Simulation summary

formula  space group  system  expt.  functional  remark  result
moissanite-6H (carborundum)  -  under biaxial strain of +4.5% in the (0001) plane  unstrained SiC (6H, P63mc): a = 3.073, c = 15.118 Å, density = 3.217 g/cm³ (X-ray)  DFT (PBEsol)  -  a-axis lattice constant 3.219 angstrom; c-axis lattice parameter 14.99 angstrom; theoretical density 2.970 g/cm3; average distance from each atom to its closest neighbor 1.898 angstrom; minimum first-shell distance around Si 1.895 angstrom; distance from silicon to the furthest atom in its first coordination sphere 1.955 angstrom
zircon-type scandium(III) phosphate  -  under biaxial strain of -1% in the (001) plane  -  DFT (PBEsol)  -  total (electronic + ionic) dielectric constant 11.4
tetragonal AlB<sub>3</sub>N<sub>4</sub>  #115  under biaxial strain of -1.5% in the (110) plane  -  PET-OMat-S (machine-learned potential)  -  average volume per atom 6.9 Å3/atom
orthorhombic cadmium dichloride (CdCl<sub>2</sub>)  #60  -  CdCl2 (C19, R-3m): formation enthalpy = -389 kJ/mol (298 K)  r2SCAN meta-GGA  -  formation energy from the elements -1.32 eV per atom
rutile titanium(IV) oxide  #136  under biaxial strain of +1.5% in the (001) plane  unstrained TiO2 (anatase, I41/amd): hole mass = 0.8 m_e  GFN1-xTB (tight binding)  -  orientationally averaged effective hole mass (harmonic average) 0.892 m_e; strain energy per atom 2.902 meV atom⁻¹; mean in-plane stress σ<sub>∥</sub> (positive = tensile) 3.235 GPa
trigonal ordered MoSe<sub>1.5</sub>Te<sub>0.5</sub>  #164  -  MoSe1.5Te0.5 (alloy, P63/mmc): optical gap = 1.42 eV (1 layer, photoluminescence peak)  HSE06 hybrid DFT  -  theoretical energy band gap 0.65 eV
hexagonal MoSSe  #187  -  -  PBE+D3(BJ)  -  CBM effective mass 0.65 m_e
hexagonal S<sub>2</sub>Se<sub>2</sub>VW  #187  lattice parameters set to WMoS<sub>2</sub>Se<sub>2</sub> values  -  DFT-LDA  -  spin polarization near E<sub>F</sub> -4.67 %
orthorhombic BST 50/50 (BaSrTi<sub>2</sub>O<sub>6</sub>)  #38  -  BaSrTi2O6 (alloy, Pm-3m): smallest direct gap = 3.96 eV (film, optical transmittance)  HSE06 hybrid DFT  -  theoretical direct gap E<sub>g</sub>,dir 3.584 eV
tetragonal Br<sub>2</sub>Cs<sub>3</sub>I<sub>3</sub>Rb<sub>2</sub>  #139  +2.4% [001] uniaxial strain  -  DFT (PBE)  -  orientationally averaged effective hole mass (harmonic average) 1.138 m_e; strain energy per atom 2.517 meV atom⁻¹; uniaxial stress (tension positive) 0.639 GPa
cubic vacancy-ordered double perovskite rubidium hexaiodostannate(IV)  -  under biaxial strain of +2.4% in the (001) plane  -  DFT (PBE)  -  strain energy per atom 1.341 meV atom⁻¹; mean in-plane stress σ<sub>∥</sub> (positive = tensile) 0.183 GPa
WPt  P4/mmm  -4.5% uniaxial strain along [110]  -  optB88-vdW  without LO-TO splitting  maximum zone-center phonon frequency (no LO-TO splitting) 165 cm⁻¹